When Ba4B11O20F (Cmc21) is measured, a = 18.811, b = 10.715, c = 8.603 Å (296 K, diffraction, on the paper's own axes).
Task: estimate the LAK result for orthorhombic Ba4B11O20F in Cmc21, no. 36.
Answer: unit-cell edge length a 18.893 Å, unit-cell parameter b 10.782 Å and c lattice constant 8.676 Å

Experiment gives SrTa2O6 (Pnma) a = 11.013, b = 7.632, c = 5.621 Å (diffraction, on the paper's own axes).
Task: estimate the PBE result for orthorhombic strontium metatantalate in Pnma, no. 62.
Answer: unit-cell edge length a 11.162 Å, unit-cell parameter b 7.701 Å and c lattice constant 5.668 Å

Task: estimate the B3LYP result for triclinic K2Au2SnS4 in P-1, no. 2.
Answer: unit-cell edge length a 8.179 Å, unit-cell parameter b 11.220 Å, c lattice constant 11.001 Å, interaxial angle alpha 50.72 deg, unit-cell angle β 66.25 deg and unit-cell parameter γ 55.83 deg

In experiments on Na2IrO3 (C2/m), a = 5.427, b = 9.395, c = 5.614 Å (monoclinic honeycomb, single crystal, x-ray diffraction, on the paper's own axes).
Task: estimate the HSEsol result for Na2IrO3 in C2/m.
Answer: unit-cell edge length a 5.411 Å, unit-cell parameter b 9.320 Å, c lattice constant 5.529 Å and unit-cell angle β 109.35 deg

As measured, SrMn2As2 (P-3m1) has a = 4.29, c = 7.24 Å (trigonal, corrugated honeycomb Mn layers, single crystal, 5 K, single-crystal neutron diffraction).
Q: What does LDA give for trigonal SrMn2As2 in P-3m1, no. 164?
A: The unit-cell edge length a is 3.997 Å and the c lattice constant is 7.107 Å.

As measured, Ru2Ge3 (P-4c2) has a = 5.709 Å (tetragonal Ru2Si3 type, x-ray diffraction).
Task: estimate the LDA result for tetragonal Ru2Ge3 in P-4c2, no. 116.
Answer: unit-cell edge length a 5.671 Å and c lattice constant 9.172 Å

Measurements on FeGa3 (P42/mnm) find a = 6.253, c = 6.546 Å (1.5 K, neutron powder diffraction).
Task: estimate the LDA result for FeGa3 in P42/mnm.
Answer: unit-cell edge length a 6.110 Å and c lattice constant 6.395 Å

When Ni2HfGa (Fm-3m) is measured, a = 6.045 Å (diffraction).
Q: What does revTPSS give for Heusler Ni2HfGa?
A: The unit-cell edge length a is 5.993 Å.

When Fe2BP3O12 (P63/m) is measured, a = 8.035, c = 7.416 Å (hexagonal, single crystal).
Task: estimate the HSEsol result for hexagonal Fe2BP3O12 in P63/m, no. 176.
Answer: unit-cell edge length a 8.020 Å and c lattice constant 7.379 Å

Measurements on K4Nb2S11 (Pca21) find a = 13.107, b = 7.471, c = 17.966 Å (293 K, diffraction, on the paper's own axes).
Q: What does B3LYP give for orthorhombic K4Nb2S11 in Pca21, no. 29?
A: The unit-cell edge length a is 13.726 Å, the unit-cell parameter b is 7.625 Å and the c lattice constant is 18.808 Å.

Experimentally, CsH2PO4 (P21/m) has a = 7.912, b = 6.383, c = 4.882 Å (295 K, on the paper's own axes).
Q: What does B3LYP give for CsH2PO4 in P21/m?
A: The unit-cell edge length a is 4.978 Å, the unit-cell parameter b is 6.496 Å, the c lattice constant is 8.144 Å and the unit-cell angle β is 109.01 deg.

Experimentally, TlPbI3 (Cmcm) has a = 4.622, b = 14.871, c = 11.814 Å (295 K, powder X-ray diffraction, on the paper's own axes).
Q: What does rev-vdW-DF2 give for TlPbI3 in Cmcm?
A: The unit-cell edge length a is 4.629 Å, the unit-cell parameter b is 14.963 Å and the c lattice constant is 11.870 Å.

Experimentally, NaB15 (Imma) has a = 5.847, b = 10.298, c = 8.415 Å (diffraction, on the paper's own axes).
Task: estimate the r²SCAN0 result for orthorhombic NaB15 in Imma, no. 74.
Answer: unit-cell edge length a 5.822 Å, unit-cell parameter b 10.229 Å and c lattice constant 8.397 Å

When BeAl2O4 (Pnma) is measured, a = 9.415 Å (X-ray diffraction, on the paper's own axes).
Q: What does optB88-vdW give for chrysoberyl (beryllium aluminate)?
A: The unit-cell edge length a is 9.471 Å, the unit-cell parameter b is 5.514 Å and the c lattice constant is 4.453 Å.

In the lab, BaEr2ZnO5 (Pnma) shows a = 7.045, b = 12.298, c = 5.694 Å (orthorhombic green phase (BaY2CuO5 type), (Pbnm setting, x-ray powder Rietveld refinement, on the paper's own axes).
Q: What does r²SCAN give for orthorhombic BaEr2ZnO5 in Pnma, no. 62?
A: The unit-cell edge length a is 12.220 Å, the unit-cell parameter b is 5.662 Å and the c lattice constant is 7.000 Å.

Q: What does LAK give for monoclinic iodine monochloride in P21/c, no. 14?
A: The unit-cell edge length a is 12.015 Å, the unit-cell parameter b is 4.460 Å, the c lattice constant is 11.910 Å and the unit-cell angle β is 116.62 deg.

When K2O (Fm-3m) is measured, a = 6.45 Å (anti-fluorite, 298 K).
Task: estimate the PBE result for antifluorite dipotassium oxide in Fm-3m, no. 225.
Answer: unit-cell edge length a 6.468 Å

Experimentally, SrPbO3 (Pnma) has a = 5.964, b = 8.32, c = 5.86 Å (diffraction, on the paper's own axes).
Q: What does HSE06 give for orthorhombic perovskite strontium plumbate?
A: The unit-cell edge length a is 5.967 Å, the unit-cell parameter b is 8.319 Å and the c lattice constant is 5.845 Å.

Experimentally, PtAs2 (Pa-3) has a = 5.95 Å (C2 (pyrite type), diffraction).
Q: What does vdW-DF-cx give for PtAs2 in Pa-3?
A: The unit-cell edge length a is 5.995 Å.

In experiments on Li3Al2 (R-3m), a = 4.508, c = 14.259 Å.
Task: estimate the r²SCANh result for rhombohedral Li3Al2 in R-3m, no. 166.
Answer: unit-cell edge length a 4.439 Å and c lattice constant 14.207 Å

In the lab, Fe3Si (Fm-3m) shows a = 5.65 Å (D0_3, powder XRD).
Q: What does RPBE give for Fe3Si in Fm-3m?
A: The unit-cell edge length a is 5.647 Å.

In experiments on PbBr2 (Pnma), a = 8.059, b = 4.732, c = 9.54 Å (diffraction, on the paper's own axes).
Q: What does HSE06+D3 give for cotunnite-type lead(II) bromide in Pnma, no. 62?
A: The unit-cell edge length a is 7.915 Å, the unit-cell parameter b is 4.699 Å and the c lattice constant is 9.502 Å.

Measurements on ReB2 (P63/mmc) find a = 2.899, c = 7.493 Å (synchrotron powder XRD).
Task: estimate the r²SCAN+D4 result for hexagonal rhenium diboride in P63/mmc, no. 194.
Answer: unit-cell edge length a 2.896 Å and c lattice constant 7.447 Å

As measured, CuFe2S3 (Pnma) has a = 6.459, b = 11.104, c = 6.22 Å (orthorhombic cubanite, single crystal, 300 K, Pcmn setting, single-crystal X-ray diffraction, on the paper's own axes).
Q: What does vdW-DF3-opt2 give for cubanite (CuFe2S3) in Pnma, no. 62?
A: The unit-cell edge length a is 6.193 Å, the unit-cell parameter b is 10.812 Å and the c lattice constant is 6.255 Å.